DFT results

1. ordered Mg$_{0.2}$Cd$_{0.8}$O [I$\bar{4}$], uniaxially strained by -2.25% along [001], zero transverse strain: PBEsol ΔE vs. the undeformed cell 2.955 meV atom⁻¹, σ$_{uniaxial}$ (tensile > 0) -2.791 GPa
2. In$_4$PBiSb$_2$ [R3m]: r2SCAN (remark: without LO-TO splitting) maximum zone-center phonon frequency (no LO-TO splitting) 294 1/cm
3. Pt$_3$HfSc$_2$ [Immm]: PBEsol bulk modulus B$_0$ 155 GPa
4. Ca$_4$H$_3$F$_5$ [P$\bar{4}$3m]: PBEsol refractive index difference n$_e$ − n$_o$ 0.000
5. VRb$_2$F$_4$ [I4/mmm], -0.5% (001) biaxial strain: MACE-MPA-0+D3(BJ) (machine-learned potential) ω$_{max}$(Γ) of the simulation cell 482.9 1/cm, ΔE vs. the undeformed cell 0.320 meV atom⁻¹, average in-plane stress (tensile positive) -0.586 GPa
6. Ti2RuAl [Immm]: PBEsol frequency of the lowest Γ-point optical mode (negative values denote imaginary frequencies) 184.7 1/cm, e-ph coupling constant 0.614, mean free path l$_e$ of conduction electrons at 300 K 2.870 nm
7. ordered Zr$_{0.5}$Ti$_{0.5}$Si [Amm2]: PBEsol+DMFT maximum PM-phase persistent d-shell moment 0.076 μ_B, largest instantaneous d-shell magnetic moment 1.627 μ_B, effective mass enhancement 1.098
8. Zn$_2$AgZr$_3$ [P4/mmm], +1.6% (001) biaxial strain, out-of-plane dimension fixed: PBEsol (remark: without LO-TO splitting) maximum zone-center phonon frequency (no LO-TO splitting) 174 1/cm
9. lanthanum oxyselenide (La$_2$O$_2$Se) [I4/mmm], +0.5% (001) biaxial strain: r2SCAN V/N 21 Å³/atom; vs expt.: unstrained La2O2Se (P-3m1): volume = 20.44 Å³/atom (diffraction)
10. HfSiC$_2$ [P3m1]: r2SCAN E$_f$ -0.2 eV atom⁻¹
11. La4Ag3Zn [P4/mmm], at 8 GPa: r2SCAN (remark: without LO-TO splitting) maximum zone-center phonon frequency (no LO-TO splitting) 143 1/cm
12. NiLaO$_3$ [Imma]: LDA (remark: doubtful: it includes the strain energy of another functional's geometry) E$_f$ -2.6 eV atom⁻¹
13. BiScSb$_2$Se$_2$Te$_4$ [Pm], +0.5% (010) biaxial strain: r2SCAN+D3(BJ) a 7.362 Å, lattice constant b 4.144 Å, lattice parameter c 10.52 Å, calculated density 6.217 g/cm3, average nearest-neighbor distance 2.856 Å, shortest bond length from Bi to its first coordination sphere 2.977 Å
14. Mg5ZnTeS2Se3 [P1]: r2SCAN mean electronic dielectric constant ε$_∞$ 4.549, zero-frequency electronic refractive index (directional average) 2.133
15. Al5PAsSb3 [Imm2], at 3 GPa: PBEsol+D3(BJ) calculated minimum direct energy gap 0.833 eV
16. AlB2-type scandium diboride, uniaxial [0001] strain of -1.5%: PBEsol frequency of the lowest Γ-point optical mode (negative values denote imaginary frequencies) 440.9 1/cm
17. InCu$_2$Rh [Cmmm]: vdW-DF-cx mean density of states in a window of roughly ±0.4 eV centred on E$_F$ 0.292 states/eV per atom
18. In4GaAs5 [Imm2]: r2SCAN+SOC (remark: doubtful: the gap is so narrow that the bands may be crossed or inverted) calculated minimum direct energy gap 0.061 eV; vs expt.: In0.8Ga0.2As (alloy, zinc blende, F-43m): band gap = 0.55 eV (film, 77 K, photoluminescence)
19. CdSnSe2 [C2/m]: r2SCAN V/N 25 Å³/atom
20. actinium(III) oxide (Ac$_2$O$_3$) [P$\bar{3}$m1], P = 16 GPa: r2SCAN+rVV10 calculated VBM–CBM gap 4.1 eV
21. Ta$_2$TiC$_3$ [Immm]: PBEsol+DMFT maximum PM-phase persistent d-shell moment 0.046 μ_B, largest instantaneous d-shell magnetic moment 1.507 μ_B, effective mass enhancement 1.033
22. Ge$_2$BiInTe$_5$ [Cm]: HSE06 calculated minimum direct energy gap 0.826 eV, direction-averaged hole mass m$_h$ (harmonic mean) 0.177 m_0
23. LaFBr2 [P63/mmc]: PET-MAD-S 1.6+D3(BJ) (machine-learned potential) (remark: without LO-TO splitting) maximum zone-center phonon frequency (no LO-TO splitting) 302 1/cm
24. TiAlMoNi [Cmm2]: LDA E$_f$ -0.4 eV atom⁻¹
25. Al$_2$In$_2$N$_3$P [P3m1]: HSE06 calculated VBM–CBM gap 0.0 eV
26. InNaRb$_2$Cl$_4$ [P2/m], in the Rb$_2$NaInBr$_4$ lattice: PBEsol calculated VBM–CBM gap 3.1 eV
27. WVNb [P4/nmm]: HSE06 V/N 16 Å³/atom
28. Ni8AgAu [P2/m]: r2SCAN calculated density 10.61 g/cm3, average nearest-neighbor distance 2.462 Å, a 4.508 Å, lattice constant b 2.597 Å, lattice parameter c 10.47 Å, β (conventional cell) 98.29 °
29. ordered Sn$_{0.2}$Ge$_{0.8}$ [R3m]: GFN1-xTB (tight binding) V/N 26 Å³/atom
30. CdBeSe$_2$ [P$\bar{4}$m2], +1% (001) biaxial strain: mTASK calculated VBM–CBM gap 3.3 eV
31. ScB3N4 [Pm]: PBEsol E$_f$ -1.1 eV atom⁻¹
32. zinc orthosilicate-III, +0.5% (010) biaxial strain: r2SCAN+D3(BJ)-ATM mean electronic dielectric constant ε$_∞$ 2.992, zero-frequency electronic refractive index (directional average) 1.730; vs expt.: unstrained Zn2SiO4 (willemite): refractive index = 1.691 (natural mineral)